With HSE06@PBE, we obtain for cadmium metaarsenate (CdAs2O6) (P-31m) (+0.75% uniaxial strain parallel to [0001]) a calculated energy band gap of 3.89 eV. In the lab, In0.5Al0.5P (zincblende random alloy, F-43m) shows a smallest direct gap of 2.6 eV (film, low-temperature optical absorption). Calculations on InAlP2 (indium aluminum phosphide) (P3m1) (-4.5% isotropic strain within the (0001) plane) with GW (G₀W₀@PBE) yield a calculated energy band gap of 1.64 eV. Calculations on ScLiS2 (scandium lithium sulfide) (P3m1) with PBE0 yield a calculated energy band gap of 3.70 eV. With DFT-PBEsol, we obtain for WTiC (tungsten titanium carbide) (Cmmm) a calculated energy band gap of 0.00 eV. In experiments on NaCl (Fm-3m) at ambient pressure, the band gap is 8.6 eV (298 K). With HSE06@PBE, we obtain for rock-salt NaCl (Fm-3m) (at 4 GPa) a calculated energy band gap of 7.03 eV. In the lab, BP (F-43m) at ambient pressure shows a band gap of 2.0 eV (300 K). Calculations on wurtzite boron phosphide (under 16 GPa) with DFT (LDA) yield a calculated energy band gap of 0.42 eV. With GW (G₀W₀@PBE), we obtain for CuAu-ordered AlGaAs2 (-2.4% uniaxial strain parallel to [001]) a calculated energy band gap of 1.70 eV. With WC, we obtain for AgRhO2 (silver rhodium oxide) (R-3m) (same cell size and shape as NaRhO2) a calculated energy band gap of 0.23 eV. With DFT-PBEsol, we obtain for TiVRu2 intermetallic (Fm-3m) a calculated energy band gap of 0.00 eV. Calculations on ScAlN2 (scandium aluminum nitride) (P4/mmm) (+3.6% uniaxial strain parallel to [110]) with DFT-PBE yield a calculated energy band gap of 0.73 eV. Experiment gives Na (Im-3m) a band gap of 0 eV (bcc, a metal, no gap). With PBEsol+SOC, we obtain for bcc sodium a calculated energy band gap of 0.00 eV. Experiment gives BeO (P63mc) a band gap of 10.6 eV (wurtzite). With HSE06@PBE, we obtain for wurtzite beryllium oxide a calculated energy band gap of 9.60 eV. Experimentally, unstrained GaP (F-43m) has a band gap of 2.26 eV (300 K). Calculations on 3C-gallium phosphide (-2.25% biaxial strain parallel to (001), zero out-of-plane strain) with GW (G₀W₀@PBE) yield a calculated energy band gap of 1.89 eV. Experimentally, unstrained C (graphite, P63/mmc) has a band gap of 0.0 eV (0 K). With hybrid DFT (HSE06), we obtain for graphite (carbon) (P6_3/mmc) (sheared by +1.5% between the [1-100] and [11-20] axes) a calculated energy band gap of 0.00 eV. Calculations on TiAgCuAl intermetallic (P4mm) with DFT (r2SCAN) yield a calculated energy band gap of 0.00 eV. In the lab, unstrained La2O3 (hexagonal, P-3m1) shows a band gap of 5.8 eV. With HSE06@PBE, we obtain for hexagonal La2O3 (P-3m1) (+0.5% uniaxial strain along [11-20]) a calculated energy band gap of 5.71 eV. Calculations on GaAlN2 (gallium aluminum nitride) (I-42d) with DFT (LDA) yield a calculated energy band gap of 2.94 eV. In the lab, unstrained Mg3Sb2 (hexagonal, P-3m1) shows a band gap of 0.82 eV. Calculations on magnesium antimonide (Mg3Sb2) (P-3m1) (-1.5% isotropic strain within the (0001) plane) with GW (G₀W₀@LDA) yield a calculated energy band gap of 0.60 eV. In the lab, LiI (NaCl structure, Fm-3m) shows a band gap of 6.1 eV. With SCAN, we obtain for zinc-blende LiI (F-43m) a calculated energy band gap of 5.02 eV. In the lab, unstrained CdCl2 (R-3m) shows a band gap of 6.4 eV (single crystal, near-normal-incidence reflectance). With PBEsol+D3(BJ), we obtain for cadmium chloride (CdCl2) (R-3m) (+2.4% axial strain along [11-20] at fixed cross-section) a calculated energy band gap of 3.20 eV. With vdW-DF-C09, we obtain for ScInN2 (scandium indium nitride) (R3m) (+1.5% uniaxial strain parallel to [11-20]) a calculated energy band gap of 1.30 eV. Experiment gives BN (zincblende, F-43m) at ambient pressure a band gap of 6.4 eV (300 K, indirect). With hybrid DFT (HSE06), we obtain for boron nitride (BN) (F-43m) (under 12 GPa) a calculated energy band gap of 6.00 eV. With HSE06@PBE, we obtain for BaPbSe2 (barium lead selenide) (P4/mmm) a calculated energy band gap of 1.47 eV. Calculations on LiBaAs (lithium barium arsenide) (P6_3/mmc) with HSE06@PBE yield a calculated energy band gap of 1.46 eV.